{"formula": "KAlO2", "sg": "Pna21", "xc": "MACE-MPA-0 (machine-learned potential)", "volume [Å³ per atom]": 15, "experiment": "KAlO2 (Pbca): volume = 14.35 Å³/atom (diffraction)"}
{"formula": "AgCuZr4", "sg": "P4/mmm", "xc": "DFT (r2SCAN)", "volume [Å³ per atom]": 20}
{"formula": "PtV3Hf2", "sg": "R-3m", "xc": "MACE-MPA-0 (machine-learned potential)", "volume [Å³ per atom]": 16}
{"formula": "GaAlZn4La6", "sg": "I4/mmm", "xc": "r2SCAN+SOC", "volume [Å³ per atom]": 27}
{"formula": "ZrBaSb2O8", "sg": "P-3m1", "xc": "DFT (r2SCAN)", "volume [Å³ per atom]": 18}
{"formula": "A15 PdV3", "xc": "DFT-PBEsol", "volume [Å³ per atom]": 13, "experiment": "volume = 14.07 Å³/atom (diffraction)"}
{"formula": "AuPtSr4", "sg": "P4/mmm", "xc": "r2SCAN+rVV10", "volume [Å³ per atom]": 34}
{"formula": "Cd2Mg2KP3", "sg": "R-3m", "xc": "PBEsol+D3(BJ)", "volume [Å³ per atom]": 22}